| Crystal | Space group | System | Theory | Remark | Result | experimental value |
|---|---|---|---|---|---|---|
| Co4Ni | Immm, #71 | ε_biax = -0.8% in the (100) plane | r2SCAN | - | a 2.477 angstrom; lattice parameter b 3.482 angstrom; c-axis lattice parameter 12.28 angstrom; mass per unit volume 9.233 g/cm^3; avg. NN distance r_NN 2.446 angstrom; minimum first-shell coordination distance d_min of Co 2.444 angstrom | - |
| NbS2 | - | sheet | MS2 | - | average DOS within approximately ±0.2 eV of the Fermi level 0.631 states/eV per atom | - |
| Li3BiTe4 | I4/mmm, #139 | - | vdW-DF3-opt1 | - | average DOS within approximately ±0.2 eV of the Fermi level 0.930 states/eV per atom | - |
| CsTlRuBr6 | F-43m, #216 | - | AM05 | - | net spin moment 0.2 μB per atom | - |
| V3Cr3Sb2 | R32, #155 | - | PBEsol+DMFT | - | largest persistent d-electron local moment in the paramagnet 0.345 Bohr magnetons; highest instantaneous on-site magnetic moment of the d electrons 2.058 Bohr magnetons; quasiparticle mass enhancement factor m*/m_b 1.367 | - |
| NbAg7 | Fm-3m | - | HSE06 | doubtful: a missing or small moment may come from starting with too little spin, or none | average DOS within approximately ±0.2 eV of the Fermi level 0.939 states/eV per atom | - |
| LuNi6Se8 | Fm-3m | - | PET-OMat-S (machine-learned potential) | - | E_form -0.3 eV atom⁻¹ | - |
| Tl6WO12 | R-3, #148 | - | evGW0@PBEsol | - | computed bandgap energy 0.9 eV | - |
| Sr3MgO4 | Pm-3m, #221 | - | MACE-MPA-0 (machine-learned potential) | - | isotropic aggregate V_P 6.287 km/s; shear sound speed (polycrystalline) 3.829 km/s; Debye temperature Θ_D from the average sound velocity 498.8 K | - |
| Li2MnSiSe4 | I-4, #82 | - | PBEsol+U | - | largest atomic spin magnetic moment 4.517 Bohr magnetons | - |
| orthorhombic CaZrO3 | - | -1.6% strain applied along the [010] axis | r2SCAN | - | a 5.798 angstrom; lattice parameter b 7.894 angstrom; c-axis lattice parameter 5.611 angstrom; mass per unit volume 4.637 g/cm^3; avg. NN distance r_NN 2.139 angstrom; minimum first-shell coordination distance d_min of O 2.083 angstrom | CaZrO3 (Pnma): a = 5.759, b = 8.007, c = 5.583 Å (diffraction, on the paper's own axes); unstrained CaZrO3 (perovskite type, Pnma): density = 4.621 g/cm³ (X-ray cell volume) |
| SrPd3Au2 | P6/mmm, #191 | - | LDA+SOC | - | average DOS within approximately ±0.2 eV of the Fermi level 0.627 states/eV per atom | - |